Calculated properties

When La2PtO2 (P-3m1) is calculated with HSE06, the V/N is 20 Å³ per atom.

In experiments on AgSbS2 (Cc), the volume is 23.17 Å³/atom (diffraction). We ran r²SCAN on silver antimony sulfide (AgSbS2) (Cc) and found that its V/N is 23 Å³ per atom.

When NiMnSiO5 (C2/c) is calculated with r2SCAN+U, the V/N is 11 Å³ per atom.

We ran r²SCAN on NaInSn2 (P2_12_12_1) and found that its V/N is 30 Å³ per atom.

We ran r²SCAN on RbNaRu2O6 (R3) and found that its V/N is 16 Å³ per atom.

We ran r²SCAN on BaZn2Sb2 (Pnma) (NM calculation) and found that its V/N is 28 Å³ per atom.

We ran r²SCAN on Mg2VO3 (Imm2) and found that its V/N is 10 Å³ per atom.

When Eu2ZnN2 (I4/mmm) is calculated with r²SCAN, the V/N is 17 Å³ per atom.